According to DFT (PBEsol), zinc-blende AlAs in F-43m (-3% uniaxial strain along [111]) has a harmonic average of the effective mass of holes over crystal directions of 0.238 m₀, an E$_{strained}$ − E$_{unstrained}$ of 8.179 meV atom⁻¹ and a uniaxial normal stress (compression negative) of -3.739 GPa.
According to DFT-LDA, Al2PAs in P-4m2 (+3% biaxial strain in the (001) plane) has an E$_{strained}$ − E$_{unstrained}$ of 13.88 meV atom⁻¹ and an average in-plane stress (tensile positive) of 3.400 GPa.
At the DFT (PBEsol) level, rhombohedral aluminum carbide in R$\bar{3}$m shows a bulk modulus B of 165 GPa. In the lab, Al4C3 (R-3m) shows a bulk modulus of 233 GPa.
According to PBE+D3(BJ), 2H-SnS2 in P-3m1 (-0.5% biaxial strain in the (0001) plane) has a calculated E$_{g}$ (direct) of 1.823 eV. When unstrained SnS2 (P-3m1) is measured, the smallest direct gap is 2.88 eV (optical measurement).
At the PET-OMat-S (machine-learned potential) level, C$_{2}$NbTa in P$\bar{6}$m2 shows a C44 of 118.7 GPa and a Hill-averaged Poisson ratio of 0.385.
At the DFT (PBEsol) level, InGaP2 in P3m1 shows a volume of 22.7 Å³ per atom.
At the r2SCAN meta-GGA level, fluorite cadmium fluoride ((001) in-plane biaxial strain of +2.4%, no out-of-plane cell relaxation) (remark: doubtful) shows a harmonic average of the effective mass of holes over crystal directions of 2.677 m₀.
According to DFT-LDA, alpha-hafnium has a mean density of states in a window of roughly ±0.4 eV centred on E$_{F}$ of 0.896 states/eV per atom.